Simulation summary

- BaAlIn2Ge (Imm2, #44): HSE06 K0 46 GPa
- CaRhP (P-6m2, #187): PBEsol lowest optical phonon frequency at Γ (imaginary shown as negative) 147.9 cm⁻¹
- Lu5ScWO12 (P1), on the lattice of YLu5WO12: r2SCAN ⟨dNN⟩ 2.057 Å, ⟨d⟩ from the Sc site to its 7 NNs 2.289 Å
- Ag3NiIn2 (Pm, #6): SevenNet-0 (machine-learned potential) highest zone-center phonon frequency of the computed cell 175.8 cm⁻¹
- Ag2HgGeTe4 (I-42m): HSE06 computed Eg^dir 0.229 eV
- BaCaP2As2 (P-1): r2SCAN K0 47 GPa
- Mg2Cd3ZnTe6 (C222, #21): PBEsol V/N 32.8 Å³/atom
- ordered AlSe0.5S0.5 (P3m1, #156): BEEF-vdW (remark: without LO-TO splitting) highest phonon wavenumber at q = 0 (without LO–TO splitting) 468 cm⁻¹
- rock-salt cadmium(II) oxide: MS2 V/N 13.0 Å³/atom; vs experimental value: volume = 12.94 Å³/atom (diffraction)
- CaPtGa2Sn (Fmm2, #42): r2SCAN (remark: doubtful: the k-mesh, or the interpolation on it, may be too coarse) a-axis lattice constant 6.033 Å, length of lattice vector b 6.044 Å
- CeAu2Cd (Fm-3m, #225): PBEsol V/N 21.2 Å³/atom
- CaIrN (P42/mmc, #131): r2SCAN+SOC density of electronic states g(E) within roughly 0.2 eV on either side of the Fermi level 0.343 states/eV per atom
- HgPb2I4 (C2/m): PET-OMAD-S (machine-learned potential) ΔHf -0.61 eV atom⁻¹
- GaB2P3 (P3m1, #156): r2SCAN (remark: without LO-TO splitting) highest phonon wavenumber at q = 0 (without LO–TO splitting) 766 cm⁻¹
- MgSi2 (R-3m, #166), on the lattice of MgGe2: PBEsol ⟨dNN⟩ 2.601 Å, ⟨d⟩ from the Si site to its 7 NNs 2.714 Å
- ZrAgIn (F-43m): r2SCAN ΔHf -0.16 eV atom⁻¹